Compound  System  Functional  IP [eV]  expt.
gallium(III) phosphide  (110) face, film 15.4 angstroms in thickness  PBE  5.3  ionisation energy = 6.01 eV ((110) face)